First-principles data

Calculations on Ni2CsF6 in No. 227 with r2SCAN+U yield a magnetic polarization J of 0.27 T, an absolute value of the spin polarization at EF of 100 % and an energy advantage of parallel spin alignment over the best alternative arrangement of 43 meV per magnetic atom. With r2SCAN+rVV10, we obtain for In2Li2GeSe6 in No. 9 a magnetic moment of 0.00 Bohr magnetons per atom. In experiments on CaFeO2 (P4/mmm), the volume is 12.69 Å³/atom (diffraction). Calculations on CaFeO2 in P-421m with r2SCAN+U+rVV10 yield a volume of 12.6 Å^3/atom. With PBEsol, we obtain for NaFeO3 in R-3 a magnetic moment of 0.00 Bohr magnetons per atom. Calculations on CoNiAc2O6 in No. 12 (transition: Curie) with r2SCAN linear response, mean field yield a MFA Curie temperature from linear-response Jij of 539 K. With the RPA on formation and cohesion (on PBEsol's orbitals), we obtain for half-Heusler IrZrSb (remark: from hcp Zr) a compound formation energy from RPA total energies of -1.04 eV atom⁻¹. With HSE06, we obtain for Ba2Mo2O7Br2 in C2/m a volume of 19.6 Å^3/atom. Calculations on SnInKTe4 in No. 82 with r2SCAN yield a magnetic moment of 0.00 Bohr magnetons per atom. With r2SCAN, we obtain for Li2SiTeO6 in No. 34 a volume of 9.3 Å^3/atom. With r2SCAN, we obtain for EuBa2SbO6 in No. 148 (remark: the magnetic order is undecided) a magnetic moment of 0.60 Bohr magnetons per atom. Calculations on InZrCu2 in No. 225 with r2SCAN yield a G-modulus of 56 GPa and a modulus of elasticity in tension of 147 GPa. In the lab, Cu2S (P43212) shows a volume of 15.02 Å³/atom (diffraction). Calculations on tetragonal Cu2S with r2SCANh yield a volume of 14.7 Å^3/atom. Calculations on ReBaO3Cl3 in No. 9 with r2SCAN+rVV10 yield a volume of 22.3 Å^3/atom. Calculations on Co9Mn3LaB6 in No. 160 with r2SCAN yield a volume of 10.3 Å^3/atom. With r2SCAN+rVV10, we obtain for Ag3I2Br in No. 139 a magnetic moment of 0.00 Bohr magnetons per atom. Calculations on PbSr2F6 in No. 164 with G0W0 with spin-orbit coupling yield a calculated band gap Eg of 7.33 eV.